Computed values

MnFe2Pt2Co7 in Pmm2 / GGA-PBE / magnetic moment per atom: 1.8 μB per atom
ScMnO3 in R-3c / RPBE / magnetic moment per atom: 0.8 μB per atom
CaEuTi2O6 in I-42m / HSE / magnetic moment per atom: 0.7 μB per atom
YFe3 in R-3m, +1.6% (0001) biaxial strain / GGA-PBEsol / magnetic moment per atom: 1.4 μB per atom [expt.: unstrained YFe3 (R-3m): saturation moment per atom 1.33 μB (2 K, SQUID magnetometry)]
VWN2 in P4/mmm / GGA-PBEsol / magnetic moment per atom: 0.2 μB per atom
EuTl3Si7 in R-3c / PBE+U / magnetic moment per atom: 0.7 μB per atom
Li2PdFeF7 in Imma / PBE+U / magnetic moment per atom: 0.3 μB per atom
stannite copper cobalt tin sulfide / LDA / magnetic moment per atom: 0.2 μB per atom